Calculated properties

[MACE-MPA-0+D3(BJ) (machine-learned potential)] ordered KCl0.5Br0.5 (space group R-3m), -2% isotropic strain within the (0001) plane (remark: without LO-TO splitting): highest zone-center phonon frequency = 156 cm-1
[MACE-MPA-0 (machine-learned potential)] ZrMoN2 (space group R-3m) (remark: without LO-TO splitting): highest zone-center phonon frequency = 430 cm-1
[SevenNet-l3i5 (machine-learned potential)] AlB2-type NbB2 (space group P6/mmm), under uniaxial strain of +1% in the [0001] direction (remark: without LO-TO splitting): highest zone-center phonon frequency = 802 cm-1
[r2SCAN+D3(BJ)] α-Sn (space group Fd-3m) (remark: without LO-TO splitting): highest zone-center phonon frequency = 194 cm-1; vs measured: Sn (alpha-Sn, diamond structure, Fd-3m): highest zone-centre phonon 197 cm⁻¹ (film, Raman spectroscopy)